Simulation summary

FeCoAl2 (P4/mmm)
functional: r2SCAN-L
magnetization M: 0.12 Bohr magnetons per atom

hexagonal GaW3C2 (P6_3/mmc), at a pressure of 12 GPa
functional: PBEsol
density of states N(E) averaged over approximately E_F ± 0.4 eV: 0.579 states/eV per atom

tetragonal NiK2H4 (I4/mmm), shear strain of +2.25% between the [001] and [100] directions
functional: PBEsol+DMFT
largest persistent d-electron local moment in the paramagnet: 0.000 μ_B
max. d-shell μ_inst: 0.864 μ_B

tetragonal PbCa3Se4 (I4/mmm)
functional: r2SCAN
E_form: -1.90 eV/atom

Hf2ZrSiO8 (P-42m)
functional: LAK
E_form: -3.65 eV/atom

orthorhombic Zr4Ta3Hf (Cmmm)
functional: SCAN
calculated band gap: 0.00 eV

modified spinel dimagnesium silicate, at a pressure of 10 GPa
functional: r2SCANh
calculated band gap: 6.86 eV
experimental value: Mg2SiO4 (forsterite, Pnma) at ambient pressure: optical gap = 7.5 eV (single crystal, onset of absorption, possibly excitonic, band gap may be higher, optical transmission)

LaCo4Si (Cmmm)
functional: r2SCAN
remark: doubtful: it includes the strain energy of another functional's geometry
E_form: -0.14 eV/atom

Sn3Si2 (R3m), +1.6% uniaxial strain along [11-20], other dimensions held
functional: GFN1-xTB (tight binding)
strain energy E_s: 2.162 meV/atom
uniaxial normal stress (compression negative): 1.487 GPa

hexagonal Co2ScC (P6_222), uniaxial [1-100] strain of -1.2%
functional: PBEsol
calculated band gap: 0.00 eV

ScNaS2O8 (C2/m)
functional: HSE06
calculated band gap: 6.11 eV

monoclinic HgPbSSe (Cm)
functional: LDA
remark: doubtful: it includes the strain energy of another functional's geometry
E_form: -0.43 eV/atom

trigonal Ga2Ag3Ti5 (P3m1)
functional: rev-vdW-DF2
density of states N(E) averaged over approximately E_F ± 0.2 eV: 0.840 states/eV per atom
degree of spin polarisation around E_F: -10.17 %
largest atomic spin magnetic moment: 0.307 μ_B

rhombohedral V2Hf3C4N (R3m)
functional: rMS-RPBEl
density of states N(E) averaged over approximately E_F ± 0.2 eV: 0.296 states/eV per atom

trigonal GaBN2 (P3m1), biaxial ε_∥ = +2%, (0001) plane
functional: PBEsol
cell parameter a: 2.931 Å
c: 4.754 Å
density: 5.096 g/cc
average nearest-neighbor distance ⟨d_NN⟩: 1.663 Å
minimum first-shell coordination distance d_min of N: 1.505 Å
distance from N to its farthest first-shell neighbor: 1.927 Å

monoclinic Pt3TaSe8 (C2/m)
functional: HSE06+D3(BJ)
volume: 20.3 Å3/atom

rhombohedral ordered PbS0.25Te0.75 (R-3m), R3m ordering, 12% unlike pairs
functional: SOGGA
remark: doubtful: it includes the strain energy of another functional's geometry
energy difference ΔE with respect to the R-3m ordered configuration: 1.010 meV/atom

yttrium iron garnet (Y3Fe5O12)
functional: PBEsol
remark: doubtful
volume: 11.2 Å3/atom
experimental value: volume = 11.79 Å³/atom (diffraction)

orthorhombic lanthanum gallium oxide (Imma)
functional: PET-OMat-S (machine-learned potential)
volume: 12.2 Å3/atom
experimental value: LaGaO3 (Pnma): volume = 11.74 Å³/atom (diffraction)

monoclinic zinc tantalate (C2)
functional: r2SCAN
remark: doubtful
m_e*: 1.43 m₀

monoclinic SnAgCu4 (C2/m)
functional: r2SCAN
volume: 14.2 Å3/atom

tetragonal ZnRu3Ta8 (P4/mmm), at a pressure of 4 GPa
functional: HISS+SOC
density of states N(E) averaged over approximately E_F ± 0.4 eV: 0.488 states/eV per atom

monoclinic CoRh2 (C2/m), +1.5% strain along the [010] axis, no transverse cell relaxation
functional: PBEsol
remark: doubtful
magnetization M: 0.82 Bohr magnetons per atom

orthorhombic MoTi3Si4 (Pmmm)
functional: r2SCAN
cell parameter a: 3.522 Å
cell length b: 4.351 Å
c: 7.514 Å
density: 5.074 g/cc
average nearest-neighbor distance ⟨d_NN⟩: 2.571 Å
minimum first-shell coordination distance d_min of Ti: 2.567 Å

tetragonal Au6PtAg (I4/mmm)
functional: r2SCAN
volume: 17.2 Å3/atom

tetragonal Be3Cd2Te5 (I-4m2)
functional: PET-OMat-S (machine-learned potential)
E_form: -0.36 eV/atom

tetragonal GaPd2Mn (I4/mmm)
functional: LDA
calculated band gap: 0.00 eV

tetragonal FeSc2Mg (P4/mmm)
functional: PBEsol
remark: doubtful
average Fermi velocity: 3.241 10⁵ m/s

Sr2TeSeV4O16 (C2/m), +0.5% uniaxial strain along [100]
functional: r2SCAN
calculated band gap: 1.66 eV

orthorhombic AlGa4InP6 (Pmm2)
functional: B3PW91
calculated smallest valence-to-conduction band gap at the same k-point: 2.707 eV

tetragonal AuFe2Sc3 (P4/mmm)
functional: PBEsol+DMFT
calculated band gap: 0.00 eV

tetragonal Pt2La3N3P2 (I4/mmm), fixed La3Ni2N3P2 cell
functional: r2SCAN
density of states N(E) averaged over approximately E_F ± 0.2 eV: 0.309 states/eV per atom